First-principles data

## InGa3As4 in Amm2, no. 38, biaxial ε∥ = +1.5%, (001) plane
B3PW91 results
calculated lowest direct band-gap energy E_dir: 0.857 eV
measured: In0.25Ga0.75As (alloy, F-43m): band gap = 1.18 eV (film, strained on GaAs, optical measurement)

## SnZnS2 in P-6m2, no. 187
HSE06@PBE results
calculated lowest direct band-gap energy E_dir: 1.504 eV

## Hg5Se4Te in I-4m2, no. 119
PBEsol0 results
calculated lowest direct band-gap energy E_dir: 0.424 eV

## Ge3Si5 in Pm
optB86b-vdW results
calculated lowest direct band-gap energy E_dir: 0.724 eV

## cubic AlP, +1.6% (001) biaxial strain, out-of-plane dimension fixed
PBEsol+D3(BJ) results
calculated lowest direct band-gap energy E_dir: 3.035 eV
measured: unstrained AlP (zincblende, F-43m): smallest direct gap = 3.63 eV (at zone centre, extrapolated to 0 K)

## LiAgGeS3 in P21, no. 4, biaxial ε∥ = +2%, (001) plane
GGA-PBE results
calculated lowest direct band-gap energy E_dir: 1.466 eV

## hexagonal BN, biaxial ε∥ = -0.75%, (0001) plane
GW (G0W0 from PBE) results
calculated lowest direct band-gap energy E_dir: 5.042 eV
measured: BN (hexagonal (h-BN), P63/mmc): smallest direct gap = 6.4 eV (film, 300 K, photocurrent spectroscopy)

## ScInAl2N4 in P3m1, at 4.5 GPa
HSE03 results
calculated lowest direct band-gap energy E_dir: 2.577 eV